DFT results

inverse perovskite Sr3GeO [Pnma], uniaxial strain ∥ [010]: +2.4%, transverse dimensions constant | rMS-RPBEl | calculated bandgap: 0.49 eV
Na2FeSnSe4 [I-4] | HSE06 hybrid DFT (remark: not the ground state) | calculated bandgap: 2.04 eV
Cr3Pt12Al [P4/mmm] | HSE06 hybrid DFT | calculated bandgap: 0.00 eV
cubic PbZrO3 [Pm-3m] | HSE06 hybrid DFT | calculated bandgap: 3.50 eV
B20 RuGe [P213], uniaxial strain ∥ [001]: +1.5% | DFT-LDA (remark: doubtful: the gap is so narrow that the bands may be crossed or inverted) | calculated bandgap: 0.06 eV [experiment: unstrained RuGe (B20 cubic, P213): band gap 0.15 eV (ceramic, electrical resistivity)]
KLaZr2O6 [Amm2] | HSE06 hybrid DFT | calculated bandgap: 4.81 eV
HfZrSnSe6 [P3m1] | HSE06 hybrid DFT | calculated bandgap: 0.00 eV
C2H4O2SSe [Pc], uniaxial strain ∥ [010]: -3% | DFT-LDA | calculated bandgap: 3.06 eV
MnFe4Al3 [P4/mmm], uniaxial strain ∥ [001]: -2% | HSE06 hybrid DFT | calculated bandgap: 0.00 eV
BaAl2PbO6 [R-3] | HSE06 hybrid DFT | calculated bandgap: 4.15 eV
Hf4InGaN2 [P-6m2] | HSE06 hybrid DFT | calculated bandgap: 0.00 eV
ScAg5As [P4/mmm], -1% biaxial strain in the (001) plane | SCAN+rVV10 | calculated bandgap: 0.00 eV